Computed values

Ta2ScYO8 (P2) by PBE -> calculated band gap 4.23 eV
(110) Au2MnBa surface (P4/mmm), thickness t = 4.9 Å by PBEsol -> calculated band gap 0.00 eV
PbSnGe6S3Se5, two-dimensional structure by r2SCAN (remark: doubtful: it relaxed to a cell whose proportions differ from the given one's by over 8%) -> calculated band gap 1.40 eV
rock-salt LiBr (Fm-3m), (001) surface, 8.1 Å film by HSE06@PBE -> calculated band gap 6.01 eV; vs experiment: bulk LiBr (NaCl structure, Fm-3m): band gap 7.6 eV
Al3InP3As (Cm) by HSE06@PBE -> calculated band gap 1.99 eV
(11-20) YKS2 surface (R-3m), thickness t = 6.1 Å by HSE06@PBE -> calculated band gap 3.04 eV; vs experiment: YKS2 (R-3m): optical gap 4.01 eV (at room temperature, from photoluminescence excitation spectra, on an Eu-doped single crystal)
(11-20) ZnSiN2 surface (R3m), thickness t = 7.6 Å by HSE06@PBE -> calculated band gap 2.58 eV
SnF4 (I4/mmm), two-dimensional structure, 1L by r²SCAN+rVV10 -> calculated band gap 5.07 eV